First-principles data

| Compound | Symmetry | System | Method | Remark | Result | experimental value |
|---|---|---|---|---|---|---|
| RuAl | P4/mmm | on the lattice of RuNi | PBEsol | - | theoretical band gap 0.00 eV | unstrained RuAl (Pm-3m): band gap = 0 eV (metallic, no gap) |
| intermetallic Co2AgAl3 | Cm | - | PBE | - | formation energy -0.22 eV/atom | - |
| SrHfRu4Si4 | C2/m | +0.8% biaxial strain in the (010) plane | PET-MAD-S 1.6 (machine-learned potential) | - | energy relative to the unstrained cell 1.540 meV/atom; mean in-plane stress, positive in tension 1.921 GPa | - |
| intermetallic AlZr | P-6m2 | - | PET-MAD-S 1.6 (machine-learned potential) | - | volume 19.2 Å³/atom | - |
| intermetallic Gd2Cu3Ga5 | Ibam | - | PBE+U | - | formation energy -0.47 eV/atom | - |
| MnFe3 | C2/m | +1% biaxial strain in the (001) plane | PBE | doubtful | density of states within about 0.2 eV of the Fermi level 1.358 states/eV per atom; mean Fermi velocity 2.423 10⁵ m/s; spin polarisation near the Fermi level 9.69 %; largest spin moment on one atom 1.978 μB; energy relative to the unstrained cell 2.071 meV/atom; mean in-plane stress, positive in tension 2.855 GPa | - |
| intermetallic CoCu2Al2 | R3m | - | SevenNet-l3i5 (machine-learned potential) | - | volume 12.9 Å³/atom | - |
| Mo3S4Se2 | P3m1 | - | LDA | - | density of states within about 0.2 eV of the Fermi level 0.372 states/eV per atom | - |
| chromium niobate | Cmmm | - | MACE-MPA-0 (machine-learned potential) | - | bulk modulus 210 GPa | CrNbO4 (alloy, P42/mnm): bulk modulus = 180 GPa |
| NaSr2SiI | P4mm | -2% strain applied along the [001] axis | r2SCAN | - | lowest optical phonon at the zone centre (negative if imaginary) 43.23 cm⁻¹ | - |
| WZrSe2Te2 | P3m1 | on the lattice of WMoSe2Te2 | vdW-DF2 | - | density of states within about 0.2 eV of the Fermi level 0.572 states/eV per atom | - |
| indium monoselenide | - | 2D sheet, in-plane εxx = εyy = +1.5% | MS2 | - | theoretical smallest direct gap 1.834 eV | - |
| molybdenum ditelluride | - | 2D sheet | PET-MAD-S 1.6 (machine-learned potential) | - | lowest optical phonon at the zone centre (negative if imaginary) 108.1 cm⁻¹ | - |
| GaTe | - | sheet | PBE | without LO-TO splitting | highest zone-center phonon 269 cm-1 | - |
| SnPbSi2Ge4 | I-4 | +1% biaxial strain in the (001) plane | PBE | - | theoretical band gap 0.00 eV | - |
| thallium(III) oxide | R-3c | - | PBE | - | volume 15.1 Å³/atom | Tl2O3 (Ia-3): volume = 14.61 Å³/atom (diffraction) |